In experiments on NaBiO3 (R-3), the volume is 14.30 Å³/atom (diffraction). At the PBE+D3 level, ilmenite NaBiO3 shows an average volume per atom of 15.0 Å^3/atom.
At the CHGNet 0.3.0 (machine-learned potential) level, TiNiSi2 [Pmn2_1] (+0.8% biaxial strain in the (001) plane) shows an average volume per atom of 13.3 Å^3/atom.
At the PET-OMAD-S (machine-learned potential) level, HgGaAlTe4 [I-4] shows an average volume per atom of 31.5 Å^3/atom.
According to PET-OMat-S (machine-learned potential), Pb4HgSnS6 [P-3m1] has an average volume per atom of 25.8 Å^3/atom.
At the MACE-MPA-0 (machine-learned potential) level, W3MoSi8 [C2/m] shows an average volume per atom of 13.5 Å^3/atom.
At the DFT (r2SCAN) level, GaAl2Sb3 [P3m1] shows an average volume per atom of 29.3 Å^3/atom.
As measured, unstrained NaH2AlCO5 (Imma) has a volume of 9.84 Å³/atom (diffraction). According to DFT-PBEsol, NaH2AlCO5 [Imma] (+1% uniaxial strain along [001]) has an average volume per atom of 9.7 Å^3/atom.
Experimentally, SnO (P4/nmm) has a volume of 18.13 Å³/atom (296 K, diffraction). According to DFT (LDA), alpha-SnO [P4/nmm] has an average volume per atom of 16.9 Å^3/atom.